Computed values

| formula | space group | case | experimental value | method | remark | result |
|---|---|---|---|---|---|---|
| InGaPSb | R3m | +1.5% biaxial strain in the (0001) plane | - | MACE-MPA-0 (machine-learned potential) | without LO-TO splitting | highest phonon wavenumber at q = 0 (without LO–TO splitting) 314 cm-1 |
| tetragonal cesium lanthanum oxide CsLaO<sub>2</sub> | P4mm | - | - | HSE06@PBE | - | calculated lowest direct band-gap energy E<sub>dir</sub> 2.899 eV |
| ThB12 | Fm-3m | - | - | WC | - | DOS near E<sub>F</sub> (about ±0.4 eV) 0.132 states/eV per atom |
| tetragonal titanium vanadium silicide TiV<sub>4</sub>Si<sub>3</sub> | I4/mcm | biaxially strained by +2.4% in the (001) plane | - | r2SCAN | - | calculated E<sub>g</sub> 0.00 eV |
| monoclinic indium gallium aluminum nitride In<sub>3</sub>Ga<sub>3</sub>Al<sub>2</sub>N<sub>8</sub> | Cm | - | - | PBE | - | CBM effective mass 0.12 m₀ |
| rhombohedral scandium indium nitride Sc<sub>4</sub>InN<sub>5</sub> | R-3m | uniaxial ε_[11-20] = +1.5%, ε<sub>⊥</sub> = 0 | - | PET-MAD-S 1.6 (machine-learned potential) | - | strain energy per atom 3.186 meV atom⁻¹; uniaxial tensile stress (negative in compression) 5.808 GPa |
| monoclinic gallium vanadium telluride GaVTe<sub>4</sub> | P2/m | -0.5% [001] uniaxial strain | - | PW91 | - | calculated E<sub>g</sub> 0.00 eV |
| cubic LaFeO3 | Pm-3m | - | LaFeO3 (orthorhombic perovskite, Pnma): saturation moment per atom 0.0088 μB (single crystal, in a saturating field, weak ferromagnetic moment of canted antiferromagnet, bulk) | r2SCAN | - | net magnetic moment μ 0.82 μB/atom |
| monoclinic vanadium tantalum niobium oxide VTaNbO<sub>6</sub> | C2/m | - | - | PBEsol | - | atomic volume 11.2 A^3/atom |
| Co2PtRh | Cmmm | - | - | PBE | - | calculated E<sub>g</sub> 0.00 eV |
| Ag5CuSn2 | Pmm2 | - | - | PBE | - | lowest optical-branch frequency at the BZ center (negative for an imaginary mode) 51.01 cm-1 |
| orthorhombic Co<sub>2</sub>PtNi intermetallic | Pmmm | - | - | revTPSS | - | net magnetic moment μ 1.19 μB/atom |
| rhombohedral O6 Si1 Sn1 Zn2 | R3 | - | - | PBE | - | calculated lowest direct band-gap energy E<sub>dir</sub> 1.794 eV |
| monoclinic lanthanum yttrium lutetium oxide La<sub>2</sub>YLuO<sub>6</sub> | Pm | -2.4% [010] uniaxial strain | - | PBE | - | calculated E<sub>g</sub> 4.10 eV |
| monoclinic magnesium zinc oxide MgZn<sub>2</sub>O<sub>3</sub> | C2/m | biaxially strained by +1.5% in the (001) plane | MgZn2O3 (alloy, P63mc): band gap 3.99 eV (film, optical transmission) | PBE0@PBE | - | calculated lowest direct band-gap energy E<sub>dir</sub> 4.042 eV |
| orthorhombic Co<sub>5</sub>Pd intermetallic | Amm2 | - | - | PBEsol | - | DOS near E<sub>F</sub> (about ±0.4 eV) 0.947 states/eV per atom; spin polarization P close to the Fermi level -61.31 %; maximum local spin moment 1.729 μB |